Calculations on wurtzite GaP with DFT (PBEsol) yield a volume of 20.1 Å³ per atom. In the lab, GaP (F-43m) shows a volume of 20.24 Å³/atom (diffraction).

With EAM (force field), we obtain for Ti3TaCoAl5 (P4mm) (remark: doubtful: it relaxed to a cell whose proportions differ from the given one's by over 8%) a volume of 16.7 Å³ per atom.

With DFT (PBEsol), we obtain for MnNiGe (Pnma) a volume of 12.4 Å³ per atom.

Calculations on RbNa2Au3Sb2 (R-3m) with SOGGA11 yield a volume of 28.6 Å³ per atom.

Calculations on MnNiS2O8 (P-3m1, #164) with PET-OMat-S (machine-learned potential) yield a volume of 11.9 Å³ per atom.

With DFT (PBEsol), we obtain for Pd3Cu (Pm-3m) a volume of 13.8 Å³ per atom.

With r2SCANh, we obtain for LiCuAlGaSe4 (I-4) a volume of 22.1 Å³ per atom.

With r2SCAN meta-GGA, we obtain for Mg4In3Ga2 (C2/m, #12) a volume of 21.4 Å³ per atom.

With MACE-MPA-0 (machine-learned potential), we obtain for Pd5Au2Zn2 (C2/m, #12) a volume of 15.7 Å³ per atom.

Calculations on Sr2Au3 (Cmcm, #63) with r2SCAN meta-GGA yield a volume of 27.4 Å³ per atom.

Calculations on La2Sc2Ge2N (I4/mmm, #139) with PET-OMAD-S (machine-learned potential) yield a volume of 21.6 Å³ per atom.

With HSE06+D3, we obtain for Bi2Se2Te (R3m, #160) a volume of 30.7 Å³ per atom. In the lab, Bi2Se2Te (R-3m) shows a volume of 29.43 Å³/atom (diffraction).

With PET-MAD-S 1.6 (machine-learned potential), we obtain for La2Pd6In (P-3m1, #164) a volume of 20.1 Å³ per atom.

With HSE06 hybrid DFT, we obtain for Nb10CuRh (C2/m, #12) a volume of 17.0 Å³ per atom.

With PET-OMat-S (machine-learned potential), we obtain for Mg4Nb4FeRu3Ni4 (P-43m, #215) a volume of 14.7 Å³ per atom.

Calculations on Sc3Ir2Co (P-3m1, #164) with MACE-MPA-0 (machine-learned potential) yield a volume of 16.4 Å³ per atom.